tetragonal Ba2ZrTiO6 in P4/mmm, uniaxially strained by +2% along [110] / PET-MAD-S 1.6 (machine-learned potential) / atomic volume 13.9 Å3/atom
C15 ZrZn2 / DFT-LDA / atomic volume 15.6 Å3/atom [measured: volume = 16.86 Å³/atom (diffraction)]
orthorhombic W2Ni3Co3 in Amm2 / DFT-LDA / atomic volume 11.0 Å3/atom
rhombohedral BiRu2AsO6 in R3, under an applied pressure of 6 GPa / rev-vdW-DF2 / atomic volume 11.5 Å3/atom
monoclinic Mg5ZnSe6 in C2/m / DFT (PBEsol) / atomic volume 19.9 Å3/atom
rhombohedral SnPbSTe in R3m / DFT-LDA / atomic volume 28.0 Å3/atom
trigonal TaNbVN3 in P3m1 / SevenNet-0 (machine-learned potential) / atomic volume 10.5 Å3/atom
orthorhombic LiAgCl2 in Pmn2_1 / r2SCAN meta-GGA / atomic volume 23.2 Å3/atom
Al4Sb3P in P-43m, +3% uniaxial strain along [111] / MACE-MPA-0 (machine-learned potential) / atomic volume 27.6 Å3/atom
monoclinic Pt2RuNiSi4 in Pm, under an applied pressure of 12 GPa / DFT-LDA / atomic volume 12.9 Å3/atom
orthorhombic AlB3N3As in Imm2 / GFN1-xTB (tight binding) (remark: doubtful: it relaxed to a cell whose proportions differ from the given one's by over 8%) / atomic volume 10.8 Å3/atom
La2MnTiO6 in P4/mmm / DFT (PBEsol) / atomic volume 11.6 Å3/atom
trigonal In2AlP2As in P3m1 / DFT (PBEsol) / atomic volume 24.5 Å3/atom
Zr2TaTiSi4 in Pm / DFT (PBEsol) / atomic volume 16.0 Å3/atom
rhombohedral Ga5AlN6 in R3, -0.8% isotropic strain within the (0001) plane / DFT (PBEsol) / atomic volume 11.1 Å3/atom
rhombohedral MgZnSn2O6 in R3, -1.5% isotropic strain within the (0001) plane / MACE-MPA-0 (machine-learned potential) / atomic volume 11.6 Å3/atom